Compound	Space group	Case	Theory	Remark	Result	measured
trigonal ordered In0.25Ga0.75Te0.5Se0.5	P3m1	-	PET-OMat-S+D3(BJ) (machine-learned potential)	-	elastic stiffness c44 8.74 GPa	-
tetragonal NaYGe2O6	P4/mmm	at 16 GPa	HSE06@PBE	-	theoretical minimum direct band gap 4.640 eV	-
Lu2RhCoC2	Pmmm	+1.5% biaxial strain in the (100) plane	PBEsol	-	theoretical bandgap 0.0 eV	-
trigonal AlAgCu2	P-3m1	-	EAM (force field)	-	V/N 15 Å³/atom	-
orthorhombic GeSi2O6	C222	biaxially strained by -0.5% in the (001) plane	HSE06@PBE	-	theoretical minimum direct band gap 6.758 eV	-
monoclinic rubidium tantalate	-	+1.2% axial strain in the [010] direction	PBEsol	-	V/N 17 Å³/atom	unstrained RbTaO3 (C2/m): volume = 16.53 Å³/atom (diffraction)
monoclinic Pb2SiSe4	P2_1/c	biaxially strained by -1.5% in the (001) plane	PET-OMAD-S (machine-learned potential)	-	V/N 27 Å³/atom	unstrained Pb2SiSe4 (P21/c): volume = 27.97 Å³/atom (diffraction)
HfNbN2	P-6m2	-	SCAN	doubtful: it includes the strain energy of another functional's geometry	E_form -1.6 eV per atom	-
cubic ordered Ba0.5Sr0.5TiO3	Fm-3m	-3% axial strain in the [111] direction	PET-OMat-S (machine-learned potential)	-	strain energy per atom 10.37 meV atom⁻¹; σ_uniaxial (tensile > 0) -8.838 GPa	-
cubic LiIrGa2	Fm-3m	-	r²SCAN	without LO-TO splitting	ω_max(Γ) 382 cm-1	-
rhombohedral ordered GaP0.5As0.25Sb0.25	R3m	-	GFN1-xTB (tight binding)	-	bulk modulus 62 GPa	-
monoclinic WSiC2	Cm	+1% axial strain in the [100] direction	PET-OMAD-S (machine-learned potential)	-	strain energy per atom 1.006 meV atom⁻¹; σ_uniaxial (tensile > 0) 2.851 GPa	-